Calculated properties

KLiOs2O6 [P63/mmc] by r²SCAN -> V/N 13.1 Å3/atom
Ag2O [P-3m1] by PBE -> V/N 14.7 Å3/atom [observed: Ag2O (Pn-3m): volume = 17.98 Å³/atom (diffraction)]
Al3O6B [P6_3/m] by HSE06 -> V/N 9.0 Å3/atom
Fe4KSe4 [Amm2] by r2SCAN+rVV10 -> V/N 23.3 Å3/atom
HgTl6O4 [P-3m1] by r2SCAN+rVV10 -> V/N 22.4 Å3/atom
Ag2CO3 [Cmcm] by optB86b-vdW -> V/N 13.0 Å3/atom [observed: Ag2CO3 (P21/m): volume = 12.57 Å³/atom (diffraction)]
NaZn4As3 [R-3m] by r2SCAN+rVV10 -> V/N 19.9 Å3/atom [observed: volume = 20.61 Å³/atom (200 K, diffraction)]
Mn3Li6O2F8 [Pm] by r2SCAN+U -> V/N 10.3 Å3/atom